We ran DFT-r2SCAN on the (010) face of HgIn4Na [Cmmm] and found that its surface energy is 0.33 J/m2.
We ran DFT-r2SCAN on Ca3GeO5 [P6_3mc] and found that its net magnetic moment is 0.00 μB/atom.
We ran r2SCAN+rVV10 on Ag2CaGeSe4 [I222] and found that its shear modulus is 11 GPa and its Young's modulus is 30 GPa.
We ran DFT-r2SCAN on stannite Cu2HgSe4Sn and found that its net magnetic moment is 0.00 μB/atom.
In experiments on Ba2CaWO6 (I4/m), the band gap is 3.6 eV (powder, diffuse reflectance). We ran r2SCAN+rVV10 on Ba2CaWO6 (barium calcium tungsten oxide) [I4/m] and found that its calculated band gap is 3.34 eV.
As measured, PtP2 (Pa-3) has a volume of 15.40 Å³/atom (diffraction). We ran DFT-r2SCAN on pyrite platinum diphosphide and found that its volume is 15.6 Å³/atom.
When chalcopyrite CGSe is calculated with DFT-r2SCAN, the lattice thermal conductivity in its best direction at 300 K by the Boltzmann equation in r2SCAN is 8.73 W/(m K).
We ran r2SCAN+rVV10 on BiNaTe2 [Fd-3m] and found that its volume is 32.1 Å³/atom.
We ran r2SCAN+rVV10 on the (010) face of ClI3Nb [C2/m] and found that its surface energy is 0.25 J/m2.
When the (21-34) face of ordered In1.5Ga0.5O3 [R-3] is calculated with r2SCAN+rVV10, the surface energy is 1.52 J/m2.
We ran DFT-HSE06 on LaMnN3 [C2/m] and found that its calculated band gap is 1.94 eV.
We ran HSE06+D3 on CdHgSeTe [R3m] and found that its formation energy is -0.40 eV/atom.
When As2BaCa2O8 [R-3m] is calculated with DFT-HSE06, the electronic permittivity is 3.15, the lowest optical vibration at Γ is -168 cm⁻¹ and the highest vibration at Γ, with the longitudinal shift is 900 cm⁻¹.
When CuInSe4Zn2 [I-42m] is calculated with r2SCAN+rVV10, the bulk modulus is 66 GPa.
We ran DFT-r2SCAN on the (110) surface of TaIr8 [I4/mmm] and found that its work function is 5.24 eV.
We ran DFT-HSE06 on tetragonal sodium tetrahydroaluminate and found that its calculated band gap is 5.81 eV.